First-principles data

With HSE06+D3(BJ), we obtain for β-gallium monotelluride a calculated widest gap near the Fermi level of 0.914 eV and a calculated gap between filled and empty levels of 0.914 eV. Experimentally, GaTe (P63/mmc) has a smallest direct gap of 1.45 eV (film, optical transmission).

With r2SCAN+D3(BJ), we obtain for tellurium substituting for selenium (site 2 of 3) in monoclinic HfSe3 (hafnium triselenide) in P21/m (1 out of 24) a calculated widest gap near the Fermi level of 0.481 eV and a calculated gap between filled and empty levels of 0.481 eV. Measurements on undoped HfSe3 (P21/m) find a band gap of 1.02 eV.

Calculations on gallium substituting for copper in monoclinic Cu2Na3SbO6 in C2/m (1 out of 6) with HSE12s (remark: not the ground state) yield a calculated widest gap near the Fermi level of 3.431 eV, a calculated gap between filled and empty levels of 0.000 eV, a net spin moment of the cell of 4 μB and a largest spin moment on one atom of 0.821 μB.

Calculations on orthorhombic Sc2CaSiN4 in Cmcm with HSE yield a calculated widest gap near the Fermi level of 2.191 eV and a calculated gap between filled and empty levels of 2.191 eV.

With DD-RSH-CAM, we obtain for phosphorus substituting for oxygen in orthorhombic MgHOF in Pnma (1 out of 8) a calculated widest gap near the Fermi level of 4.310 eV, a calculated gap between filled and empty levels of 4.310 eV, a net spin moment of the cell of 1 μB and a largest spin moment on one atom of 0.392 μB.

With HSE, we obtain for potassium substituting for lanthanum in cubic InCu4La in F-43m (1 out of 4) a calculated widest gap near the Fermi level of 0.222 eV and a calculated gap between filled and empty levels of 0.000 eV.

With LDA, we obtain for a freestanding sheet of ordered Zr0.75Ti0.25S2 a calculated widest gap near the Fermi level of 0.684 eV and a calculated gap between filled and empty levels of 0.684 eV.

With HSE, we obtain for a neutral vacant indium site (site 1 of 4) in monoclinic GaIn4ScN6 in Cm (supercell size: 36 atoms) a calculated widest gap near the Fermi level of 1.323 eV, a calculated gap between filled and empty levels of 1.323 eV, a net spin moment of the cell of 3 μB and a largest spin moment on one atom of 0.718 μB.

With HSE, we obtain for tellurium substituting for silicon (6-fold site) in hexagonal BaSi4O9 in P-6c2 (1 out of 8) a calculated widest gap near the Fermi level of 4.917 eV and a calculated gap between filled and empty levels of 4.917 eV.

With r²SCAN, we obtain for selenium substituting for zinc (site 2 of 5) in monoclinic ZnS (zinc(II) sulfide) in Cm (1 out of 15) a calculated widest gap near the Fermi level of 1.559 eV and a calculated gap between filled and empty levels of 1.559 eV. Experiment gives undoped ZnS (phase not stated) a band gap of 3.54 eV (bulk).

With GGA-PBEsol, we obtain for germanium substituting for cadmium in chalcopyrite cadmium silicon diarsenide in I-42d (1 out of 10) a calculated widest gap near the Fermi level of 0.253 eV and a calculated gap between filled and empty levels of 0.253 eV. Experiment gives undoped CdSiAs2 (chalcopyrite, I-42d) a band gap of 1.55 eV (298 K, direct).

Calculations on a neutral Sr-on-Ca antisite in Na3Sr2CaSb2Bi in Amm2 (36-atom cell) with B3LYP yield a calculated widest gap near the Fermi level of 1.743 eV and a calculated gap between filled and empty levels of 1.743 eV.

With SOGGA, we obtain for neutral antisite potassium on the sodium sublattice (site 1 of 2) in orthorhombic ordered K0.2Na0.8I in Immm (supercell size: 30 atoms) a calculated widest gap near the Fermi level of 3.567 eV and a calculated gap between filled and empty levels of 3.567 eV.

With PBEsol+D3(BJ), we obtain for a neutral interstitial lithium atom in monoclinic BiSBr (bismuth thiobromide) in P21/m (supercell size: 24 atoms) a calculated widest gap near the Fermi level of 1.266 eV and a calculated gap between filled and empty levels of 0.000 eV. Experimentally, undoped BiSBr (Pnma) has an optical gap of 1.96 eV (optical absorption).

Calculations on trigonal V2HfBaO8 in P-3m1 with WC yield a calculated widest gap near the Fermi level of 3.161 eV and a calculated gap between filled and empty levels of 3.161 eV.

With B3LYP, we obtain for perovskite zinc metagermanate in Pnma a calculated widest gap near the Fermi level of 4.235 eV and a calculated gap between filled and empty levels of 4.235 eV.

Calculations on rhombohedral ZrBi2SrO6 in R3 with r2SCAN+D3(BJ)-ATM yield a calculated widest gap near the Fermi level of 3.531 eV and a calculated gap between filled and empty levels of 3.531 eV.

With r²SCAN, we obtain for bismuth substituting for mercury in monoclinic Zn2HgCdTe4 in Cm (1 out of 4) a calculated widest gap near the Fermi level of 0.971 eV and a calculated gap between filled and empty levels of 0.000 eV.

With HSE, we obtain for As substituting for Te (next to 1 Ag, 1 Cu and 2 In) in Ag3CuIn4Te8 in P-4 (1 in 16) a calculated widest gap near the Fermi level of 0.807 eV and a calculated gap between filled and empty levels of 0.000 eV.

Calculations on chalcopyrite zinc silicon diphosphide with TPSSh yield a calculated widest gap near the Fermi level of 1.883 eV and a calculated gap between filled and empty levels of 1.883 eV. In experiments on it, the band gap is 2.1 eV (chalcopyrite).

With PBE0, we obtain for rhombohedral Ga3InP2As2 in R3m a calculated widest gap near the Fermi level of 1.679 eV and a calculated gap between filled and empty levels of 1.679 eV.

With EV93, we obtain for Si substituting for Ga in LiCuGa2Se4 in I-42m (1 in 10) a calculated widest gap near the Fermi level of 0.809 eV and a calculated gap between filled and empty levels of 0.000 eV.

Calculations on Li2AgInCl6 in R3 with rev-vdW-DF2 yield a calculated widest gap near the Fermi level of 2.100 eV and a calculated gap between filled and empty levels of 2.100 eV.

Calculations on orthorhombic Sr3SiO in Imma with HSE yield a calculated widest gap near the Fermi level of 0.606 eV and a calculated gap between filled and empty levels of 0.606 eV. In the lab, Sr3SiO (Pnma) shows an optical gap of 0.84 eV (from a Tauc plot for a direct gap, at room temperature, by diffuse reflectance, on a pressed powder).

With HSE, we obtain for cadmium substituting for gallium (6-fold site) in orthorhombic Ga2GeO5 in Pnnm (1 out of 8) (remark: doubtful) a calculated widest gap near the Fermi level of 3.414 eV, a net spin moment of the cell of 0.000 μB and a largest spin moment on one atom of 0.000 μB.

With LDA, we obtain for palladium substituting for molybdenum in trigonal ZrMo2O8 (zirconium(IV) molybdate) in P-3m1 (25% Pd doping) (remark: doubtful) a calculated widest gap near the Fermi level of 1.233 eV.

With r²SCAN, we obtain for Nb substituting for Ti in Ti2Ni2AlBi in I-42d (1 in 8) a calculated widest gap near the Fermi level of 0.644 eV and a calculated gap between filled and empty levels of 0.000 eV.

With EV93, we obtain for chlorine substituting for nitrogen in pyrite-type GeN2 (6.25% Cl doping) a calculated widest gap near the Fermi level of 1.427 eV and a calculated gap between filled and empty levels of 1.427 eV.

With HSE, we obtain for chalcopyrite CuBSe2 in I-42d a calculated widest gap near the Fermi level of 2.424 eV and a calculated gap between filled and empty levels of 2.424 eV.

Calculations on orthorhombic Hf2CaBaO6 in Imm2 with LDA yield a calculated widest gap near the Fermi level of 3.939 eV and a calculated gap between filled and empty levels of 3.939 eV.

Calculations on AuAgC4N4 in P2/c with DD-r2SCANH yield a calculated widest gap near the Fermi level of 5.759 eV and a calculated gap between filled and empty levels of 5.759 eV.

Calculations on trigonal Sn2Pb3MgSe6 in P3m1 with r2SCANh (remark: doubtful) yield a calculated widest gap near the Fermi level of 0.515 eV and a calculated gap between filled and empty levels of 0.515 eV.